Within MACE-MPA-0 (machine-learned potential), InSbTe2 (space group P4/mmm, #123) is found to have an atomic volume of 32.0 Å3/atom.
La2YIn3S6 (space group C2/m) (+2.25% biaxial strain in the (010) plane, other dimensions held) was studied in MVS, where its theoretical band gap E_g equals 1.69 eV.
Within SOGGA11, ordered HgS0.25Se0.25Te0.5 (space group Ama2, #40) (remark: doubtful: the gap is so narrow that the bands may be crossed or inverted) is found to have a theoretical band gap E_g of 0.11 eV.
K2CuAuBr6 (space group I4/mmm) was studied in PBEsol+DMFT, where its maximum long-time d-shell magnetic moment in the paramagnetic phase equals 0.003 μ_B and its maximum short-time (τ = 0) d-shell moment equals 0.254 μ_B.
Within DFT (PBEsol), GaCoRuMn (space group R3m, #160) (remark: doubtful) is found to have a D(E) averaged from about 0.4 eV below to about 0.4 eV above E_F of 0.696 states/eV per atom and a maximum local spin moment of 2.818 μ_B.
Within DFT (PBEsol), IrCsF6 (space group R-3m, #166) is found to have a magnetic moment per atom of 0.25 Bohr magnetons per atom.
Ti2HfInN4 (space group P2/m, #10) was studied in DFT (PBEsol), where its atomic volume equals 10.7 Å3/atom.
Within DFT (PBEsol), AgPt2Fe (space group P4/mmm, #123) (remark: without LO-TO splitting) is found to have a highest-frequency Γ mode without LO–TO splitting of 262 1/cm.
RhAuO2 (space group R-3m, #166) (+5.4% shear strain between [1-100] and [0001]) was studied in mBJ, where its E_onset (α = 10 μm⁻¹) equals 1.919 eV, its optical reflectance for 589 nm light equals 36.80 %, its index of refraction at 589 nm equals 3.812, its 589 nm extinction coefficient equals 0.985, its index of refraction at 193 nm equals 1.822 and its 193 nm extinction coefficient equals 1.061.
Within rev-vdW-DF2, CuInBr4 (space group C2/m) is found to have an atomic volume of 27.0 Å3/atom.
Within DFT (r2SCAN), CuRbF6 (space group R-3, #148) (remark: doubtful: two programs disagree under PBEsol) is found to have a theoretical smallest direct gap of 1.313 eV.
NiPtIr2 (space group P4/mmm, #123) was studied in hybrid DFT (HSE06), where its atomic volume equals 13.4 Å3/atom.
aluminum selenide (Al2Se3) (space group Pna21, #33) was studied in PET-MAD-S 1.6 (machine-learned potential), where its atomic volume equals 22.1 Å3/atom. Experimentally, Al2Se3 (Cc) has a volume of 24.63 Å³/atom (diffraction).
Within DFT (PBEsol), InTi4N3 (space group P63/mmc, #194) is found to have a polycrystalline shear modulus in the Voigt-Reuss-Hill approximation of 141.1 GPa, a Young's modulus E in the Hill approximation of 343.7 GPa, a C11 of 403.8 GPa, a C12 of 103.4 GPa, a C13 of 115.7 GPa and a C33 of 354.1 GPa.
Co3AsO8 (space group R-3m, #166) (at 5 GPa) was studied in DFT (PBEsol), where its atomic volume equals 9.9 Å3/atom.
ordered MnCo2Si0.5Ge0.5 (space group P4/mmm, #123) (+1% biaxial strain in the (001) plane) was studied in DFT (PBEsol), where its D(E) averaged from about 0.2 eV below to about 0.2 eV above E_F equals 0.309 states/eV per atom, its spin polarization near the Fermi level equals 97.75 %, its maximum local spin moment equals 3.049 μ_B, its ΔE vs. the undeformed cell equals 1.847 meV/atom and its direction-averaged in-plane stress σ_ip (positive for tension) equals 2.807 GPa.
Rh2SiAs (space group Pmc21, #26) was studied in TM (remark: doubtful: it includes the strain energy of another functional's geometry), where its formation energy from the elements equals -0.72 eV per atom.
MgNi2Ga (space group Fm-3m) was studied in DFT (PBEsol), where its D(E) averaged from about 0.4 eV below to about 0.4 eV above E_F equals 0.571 states/eV per atom.
Y2TeO6 (space group I-42m, #121) was studied in hybrid DFT (HSE06), where its theoretical smallest direct gap equals 4.274 eV.
C22H18B2 (space group P21/c) (at 4 GPa) was studied in HSE06+D3, where its CBM effective mass equals 1.40 m0.
Ga2AgPt3 (space group P4/mmm, #123) was studied in DFT (PBEsol) (remark: without LO-TO splitting), where its highest-frequency Γ mode without LO–TO splitting equals 228 1/cm.
Within DFT (PBEsol), AlPd2Mn (space group P4/mmm, #123) (remark: not the ground state) is found to have an atomic volume of 14.1 Å3/atom.
WY2 (space group I4/mmm, #139) (at 8 GPa) was studied in SevenNet-0 (machine-learned potential) (remark: without LO-TO splitting), where its highest-frequency Γ mode without LO–TO splitting equals 164 1/cm.
Within DFT (PBEsol), In2Ba3O6 (space group I4/mmm, #139) (+1.5% uniaxial strain along [100], other dimensions held) is found to have a direction-averaged hole mass m_h (harmonic mean) of 0.955 m0, a ΔE vs. the undeformed cell of 1.432 meV/atom and a uniaxial tensile stress (negative in compression) of 2.091 GPa.